Calculated properties

tetragonal Ga4 Ir3 Pt1 [P4/mmm, No. 123] / r²SCAN / mean atomic volume 14.1 Å³ per atom
hexagonal Mo1 Te2 [P-6m2, No. 187] / DFT-LDA / mean atomic volume 24.5 Å³ per atom; vs measured: Mo1 Te2 (P63/mmc): volume = 24.96 Å³/atom (diffraction)
orthorhombic Au3 Sn2 [Fdd2, No. 43] / r²SCAN / mean atomic volume 21.2 Å³ per atom
orthorhombic Nb8 Ta1 [Immm, No. 71] / PET-MAD-S 1.6 (machine-learned potential) / mean atomic volume 18.2 Å³ per atom
triclinic Br1 Cu1 Ga2 S3 [P1, No. 1] / r²SCAN / mean atomic volume 21.6 Å³ per atom
orthorhombic Sn1 Zr3 [Pmmn, No. 59] / r²SCAN / mean atomic volume 22.4 Å³ per atom; vs measured: Sn1 Zr3 (Pm-3n): volume = 22.31 Å³/atom (diffraction)
orthorhombic Bi2 Cl1 I1 Se2 [Pmn2_1, No. 31] / GGA-PBEsol / mean atomic volume 31.1 Å³ per atom
tetragonal Al1 Cu2 Y3 [P4/mmm, No. 123] / r2SCAN+D3(BJ)-ATM / mean atomic volume 21.4 Å³ per atom
tetragonal Al2 Ba1 In2 Sr1 Te8 [P422, No. 89] / HSE / mean atomic volume 36.7 Å³ per atom
tetragonal Co3 Mo1 Ti4 [P4/mmm, No. 123] / PET-OMat-S (machine-learned potential) / mean atomic volume 13.9 Å³ per atom
orthorhombic Al1 O1 [Immm, No. 71] / DFT-LDA / mean atomic volume 12.3 Å³ per atom
trigonal Pb3 Se2 Te1 [P-3m1, No. 164] / PET-OMat-S (machine-learned potential) / mean atomic volume 31.8 Å³ per atom
cubic Pt2 Sc1 Y1 [Fm-3m, No. 225] / r2SCAN+SOC / mean atomic volume 19.4 Å³ per atom
trigonal Co9 Mo1 Ta2 [P-3m1, No. 164] / EAM (force field) / mean atomic volume 12.3 Å³ per atom
orthorhombic Al2 Co4 Ru1 Si3 [Amm2, No. 38] / PET-OMat-S (machine-learned potential) / mean atomic volume 11.5 Å³ per atom
Rb8Pt2AsP3 [Cm] / r²SCAN / mean atomic volume 38.5 Å³ per atom
trigonal F2 O6 P2 Zr1 [P-3m1, No. 164] / HSE06+D3 / mean atomic volume 14.0 Å³ per atom
tetragonal Ni4 S1 [P-42_1c, No. 114] / GGA-PBEsol / mean atomic volume 10.7 Å³ per atom
monoclinic Ag8 Cu1 Sn2 [C2/m, No. 12] / HSE / mean atomic volume 18.1 Å³ per atom
orthorhombic Ag3 Sn1 [Imm2, No. 44] / MACE-MPA-0 (machine-learned potential) / mean atomic volume 19.7 Å³ per atom; vs measured: Ag3 Sn1 (Pmmn): volume = 18.49 Å³/atom (diffraction)
CoNiAl6 [R3m] / GGA-PBEsol / mean atomic volume 14.3 Å³ per atom
monoclinic Br1 H1 K2 S1 [P2_1/m, No. 11] / HSE / mean atomic volume 29.1 Å³ per atom
IrRh2In3 [Cmmm] / r²SCAN / mean atomic volume 16.5 Å³ per atom
triclinic Al1 Au3 Ga2 Ti3 Zn3 [P-1, No. 2] / HSE / mean atomic volume 15.8 Å³ per atom
H4NCl phase III / rVV10 / mean atomic volume 9.3 Å³ per atom
monoclinic Mo6 Ta1 Ti2 [C2/m, No. 12] / r²SCAN / mean atomic volume 15.9 Å³ per atom
trigonal Ca1 Mg1 O8 S1 Te1 [P3m1, No. 156] / GGA-PBEsol / mean atomic volume 14.0 Å³ per atom
monoclinic Li6 P2 Se1 Te7 [Pm, No. 6] / BLYP / mean atomic volume 31.8 Å³ per atom
orthorhombic Ag1 Cu1 F3 [Pnma, No. 62] / GGA-PBEsol / mean atomic volume 12.1 Å³ per atom
TiVC [I-4m2] / GGA-PBEsol / mean atomic volume 12.0 Å³ per atom
tetragonal Ge2 Mg3 [P4/mbm, No. 127] / r²SCAN / mean atomic volume 19.8 Å³ per atom
tetragonal Co1 Sn4 [P4/nbm, No. 125] / PET-OMat-S (machine-learned potential) / mean atomic volume 23.0 Å³ per atom